rhombohedral ordered Mg0.5Zn0.5S0.5Se0.5 (R3m) was studied in PET-MAD-S 1.6 (machine-learned potential), where its κl,avg (300 K) equals 18.31 W m-1 K-1, its lattice thermal conductivity κ⊥ (normal to c) at 300 K equals 19.73 W m-1 K-1, its lattice contribution to the c-axis thermal conductivity at 300 K equals 15.48 W m-1 K-1 and its average lattice thermal conductivity of the isotopically pure crystal at 300 K equals 19.36 W m-1 K-1.
Within PET-MAD-S 1.6 (machine-learned potential), α-Sn (Fd-3m) is found to have a κl,avg (300 K) of 17.75 W m-1 K-1 and an average lattice thermal conductivity of the isotopically pure crystal at 300 K of 18.80 W m-1 K-1. In experiments on Sn (I41/amd), the thermal conductivity is 0.666 W/(cm K) (300 K, high-purity).
Within PET-MAD-S 1.6 (machine-learned potential), orthorhombic Cd3SeTe2 (Pmm2) is found to have a κl,avg (300 K) of 3.522 W m-1 K-1 and an average lattice thermal conductivity of the isotopically pure crystal at 300 K of 3.562 W m-1 K-1.
Within PET-OMAD-S (machine-learned potential), orthorhombic ordered Cd0.5Hg0.5Se0.5Te0.5 (Pmm2) is found to have a κl,avg (300 K) of 0.810 W m-1 K-1 and an average lattice thermal conductivity of the isotopically pure crystal at 300 K of 0.812 W m-1 K-1.
orthorhombic ordered Mg0.5Zn0.5O (Cmmm) (under 4.5 GPa pressure) was studied in r2SCAN, where its κl,avg (300 K) equals 25.62 W m-1 K-1 and its average lattice thermal conductivity of the isotopically pure crystal at 300 K equals 27.26 W m-1 K-1.
CaMg2AsP (P3m1) (3 + 3 superlattice) was studied in PET-MAD-S 1.6 (machine-learned potential), where its κl,avg (300 K) equals 4.692 W m-1 K-1, its lattice thermal conductivity κ⊥ (normal to c) at 300 K equals 5.622 W m-1 K-1, its lattice contribution to the c-axis thermal conductivity at 300 K equals 2.832 W m-1 K-1 and its average lattice thermal conductivity of the isotopically pure crystal at 300 K equals 4.749 W m-1 K-1.
cubic AlAuZr (F-43m) was studied in r2SCAN (remark: doubtful), where its κl,avg (300 K) equals 20.39 W m-1 K-1 and its average lattice thermal conductivity of the isotopically pure crystal at 300 K equals 20.62 W m-1 K-1.
half-Heusler CoTiSb (under biaxial strain of -0.75% in the (001) plane) was studied in PET-MAD-S 1.6 (machine-learned potential), where its κl,avg (300 K) equals 26.14 W m-1 K-1, its lattice thermal conductivity κ⊥ (normal to c) at 300 K equals 26.50 W m-1 K-1, its lattice contribution to the c-axis thermal conductivity at 300 K equals 25.42 W m-1 K-1 and its average lattice thermal conductivity of the isotopically pure crystal at 300 K equals 26.89 W m-1 K-1. As measured, unstrained CoTiSb (F-43m) has a thermal conductivity of 19 W/(m K) (polycrystal, 295 K) and a thermal conductivity of 12 W/(m K) (300 K). As measured, unstrained CoTiSb (half-Heusler, F-43m) has a thermal conductivity of 8.07 W/(m K) (300 K, lattice part, electronic part subtracted by Wiedemann-Franz law).
cubic ordered Ba0.25Sr0.75O (Pm-3m) (under 8 GPa pressure) was studied in PBEsol (remark: doubtful: two programs disagree under PBEsol), where its κl,avg (300 K) equals 6.949 W m-1 K-1 and its average lattice thermal conductivity of the isotopically pure crystal at 300 K equals 6.968 W m-1 K-1.
tetragonal B4CO4 (I-4) (under 10 GPa pressure) was studied in PET-OMAD-S (machine-learned potential), where its κl,avg (300 K) equals 188.1 W m-1 K-1, its lattice thermal conductivity κ⊥ (normal to c) at 300 K equals 194.6 W m-1 K-1, its lattice contribution to the c-axis thermal conductivity at 300 K equals 175.1 W m-1 K-1 and its average lattice thermal conductivity of the isotopically pure crystal at 300 K equals 203.5 W m-1 K-1.
Within PET-OMAD-S (machine-learned potential), tetragonal AlGa2N3 (I-4m2) is found to have a κl,avg (300 K) of 103.6 W m-1 K-1, a lattice thermal conductivity κ⊥ (normal to c) at 300 K of 115.0 W m-1 K-1 and an average lattice thermal conductivity of the isotopically pure crystal at 300 K of 112.5 W m-1 K-1.
tetragonal ZnMg6O7 (I4/mmm) (under biaxial strain of +1.6% in the (110) plane) was studied in PET-OMAD-S (machine-learned potential), where its κl,avg (300 K) equals 14.96 W m-1 K-1, its lattice thermal conductivity κ⊥ (normal to c) at 300 K equals 18.08 W m-1 K-1 and its average lattice thermal conductivity of the isotopically pure crystal at 300 K equals 15.61 W m-1 K-1.
Within r2SCAN, rhombohedral ordered AgIn0.5Ga0.5O2 (R-3m) (periodic 2/2 multilayer) is found to have a κl,avg (300 K) of 11.80 W m-1 K-1, a lattice thermal conductivity κ⊥ (normal to c) at 300 K of 10.66 W m-1 K-1, a lattice contribution to the c-axis thermal conductivity at 300 K of 14.09 W m-1 K-1 and an average lattice thermal conductivity of the isotopically pure crystal at 300 K of 11.88 W m-1 K-1.
Within PET-OMat-S+D3(BJ) (machine-learned potential), HfOS (P4/nmm) is found to have a κl,avg (300 K) of 15.81 W m-1 K-1, a lattice thermal conductivity κ⊥ (normal to c) at 300 K of 18.61 W m-1 K-1, a lattice contribution to the c-axis thermal conductivity at 300 K of 10.23 W m-1 K-1 and an average lattice thermal conductivity of the isotopically pure crystal at 300 K of 15.96 W m-1 K-1.
Within PBEsol, trigonal Mg2CaSb2 (P-3m1) is found to have a κl,avg (300 K) of 5.226 W m-1 K-1, a lattice thermal conductivity κ⊥ (normal to c) at 300 K of 5.183 W m-1 K-1, a lattice contribution to the c-axis thermal conductivity at 300 K of 5.312 W m-1 K-1 and an average lattice thermal conductivity of the isotopically pure crystal at 300 K of 5.284 W m-1 K-1. Experimentally, it has a thermal conductivity of 4.55 W/(m K) (polycrystal, 295 K, laser flash).
Within PET-OMAD-S (machine-learned potential), rhombohedral NbNaO3 (R3c) is found to have a κl,avg (300 K) of 3.168 W m-1 K-1, a lattice thermal conductivity κ⊥ (normal to c) at 300 K of 2.988 W m-1 K-1, a lattice contribution to the c-axis thermal conductivity at 300 K of 3.528 W m-1 K-1 and an average lattice thermal conductivity of the isotopically pure crystal at 300 K of 3.169 W m-1 K-1.
KInO2 (R3m) was studied in r2SCAN (remark: doubtful: two programs disagree under PBEsol), where its κl,avg (300 K) equals 10.66 W m-1 K-1 and its average lattice thermal conductivity of the isotopically pure crystal at 300 K equals 10.73 W m-1 K-1.
CrVO4-type InPO4 (Cmcm) was studied in PET-OMat-S+D3(BJ) (machine-learned potential), where its κl,avg (300 K) equals 9.046 W m-1 K-1 and its average lattice thermal conductivity of the isotopically pure crystal at 300 K equals 9.056 W m-1 K-1.
tetragonal Zn2Mg5O7 (I4/mmm) (under 10 GPa pressure) was studied in PET-MAD-S 1.6+D3(BJ) (machine-learned potential), where its κl,avg (300 K) equals 30.99 W m-1 K-1, its lattice thermal conductivity κ⊥ (normal to c) at 300 K equals 36.22 W m-1 K-1 and its average lattice thermal conductivity of the isotopically pure crystal at 300 K equals 32.82 W m-1 K-1.
Within PET-MAD-S 1.6+D3(BJ) (machine-learned potential), zinc-blende InN is found to have a κl,avg (300 K) of 112.1 W m-1 K-1 and an average lattice thermal conductivity of the isotopically pure crystal at 300 K of 113.3 W m-1 K-1. Measurements on InN (wurtzite, P63mc) find a thermal conductivity of 1 W/(cm K), or 100 W/(m K) (300 K).
Within PBEsol, tetragonal BeMgSe2 (P-4m2) is found to have a κl,avg (300 K) of 21.47 W m-1 K-1, a lattice thermal conductivity κ⊥ (normal to c) at 300 K of 24.31 W m-1 K-1 and an average lattice thermal conductivity of the isotopically pure crystal at 300 K of 23.61 W m-1 K-1.
Within PET-MAD-S 1.6 (machine-learned potential), cubic Ga2CaO4 (Fd-3m) is found to have a κl,avg (300 K) of 6.498 W m-1 K-1 and an average lattice thermal conductivity of the isotopically pure crystal at 300 K of 6.523 W m-1 K-1.
Within PET-OMAD-S (machine-learned potential), kesterite-type SnZnCu2S4 is found to have a κl,avg (300 K) of 9.957 W m-1 K-1, a lattice thermal conductivity κ⊥ (normal to c) at 300 K of 9.941 W m-1 K-1, a lattice contribution to the c-axis thermal conductivity at 300 K of 9.990 W m-1 K-1 and an average lattice thermal conductivity of the isotopically pure crystal at 300 K of 10.12 W m-1 K-1. As measured, it has a thermal conductivity of 5.1 W/(m K) (single crystal, 295 K, 3-omega method) and a thermal conductivity of 4.72 W/(m K) (300 K).
Within PET-MAD-S 1.6+D3(BJ) (machine-learned potential), orthorhombic AlGa2P3 (C222) is found to have a κl,avg (300 K) of 37.68 W m-1 K-1 and an average lattice thermal conductivity of the isotopically pure crystal at 300 K of 38.55 W m-1 K-1.
tetragonal LaLiOS (P4/nmm) was studied in r2SCAN, where its κl,avg (300 K) equals 8.487 W m-1 K-1, its lattice thermal conductivity κ⊥ (normal to c) at 300 K equals 11.13 W m-1 K-1 and its average lattice thermal conductivity of the isotopically pure crystal at 300 K equals 8.684 W m-1 K-1.
Within r2SCAN, cubic NbLi3S4 (P-43m) (remark: doubtful: two programs disagree under PBEsol) is found to have a κl,avg (300 K) of 2.343 W m-1 K-1 and an average lattice thermal conductivity of the isotopically pure crystal at 300 K of 2.348 W m-1 K-1.
tetragonal Al2GaP2Sb (I-4m2) (under 3 GPa pressure) was studied in PET-OMat-S (machine-learned potential), where its κl,avg (300 K) equals 21.61 W m-1 K-1, its lattice thermal conductivity κ⊥ (normal to c) at 300 K equals 25.50 W m-1 K-1 and its average lattice thermal conductivity of the isotopically pure crystal at 300 K equals 22.08 W m-1 K-1.
cubic PtHfSi (F-43m) (under 7.5 GPa pressure) was studied in PET-MAD-S 1.6+D3(BJ) (machine-learned potential), where its κl,avg (300 K) equals 42.09 W m-1 K-1 and its average lattice thermal conductivity of the isotopically pure crystal at 300 K equals 43.95 W m-1 K-1.
Within PET-OMat-S (machine-learned potential), zinc-blende CdS (F-43m) is found to have a κl,avg (300 K) of 18.45 W m-1 K-1 and an average lattice thermal conductivity of the isotopically pure crystal at 300 K of 19.43 W m-1 K-1. In experiments on CdS (wurtzite, P63mc), the thermal conductivity is 0.16 W/(cm K) (298 K).
hexagonal Be3MgSe4 (P63mc) was studied in r2SCAN, where its κl,avg (300 K) equals 21.89 W m-1 K-1, its lattice thermal conductivity κ⊥ (normal to c) at 300 K equals 20.36 W m-1 K-1, its lattice contribution to the c-axis thermal conductivity at 300 K equals 24.95 W m-1 K-1 and its average lattice thermal conductivity of the isotopically pure crystal at 300 K equals 24.24 W m-1 K-1.
Within PET-OMAD-S (machine-learned potential), 2H-SiC is found to have a κl,avg (300 K) of 498.8 W m-1 K-1, a lattice thermal conductivity κ⊥ (normal to c) at 300 K of 531.1 W m-1 K-1, a lattice contribution to the c-axis thermal conductivity at 300 K of 434.2 W m-1 K-1 and an average lattice thermal conductivity of the isotopically pure crystal at 300 K of 561.1 W m-1 K-1. Experiment gives SiC (4H, P63mc) a thermal conductivity of 4.9 W/(cm K) (300 K) and a thermal conductivity of 345 W/(m K) (single crystal, along c, 300 K, semi-insulating). Experiment gives SiC (6H, P63mc) a thermal conductivity of 490 W/(m K) (single crystal, in the basal plane, 300 K, high purity).
Si (C2/m) (at 1 GPa) was studied in PET-OMat-S (machine-learned potential), where its κl,avg (300 K) equals 57.34 W m-1 K-1 and its average lattice thermal conductivity of the isotopically pure crystal at 300 K equals 59.33 W m-1 K-1. When Si (Fd-3m) at ambient pressure is measured, the thermal conductivity is 156 W/(m K) (300 K, handbook value).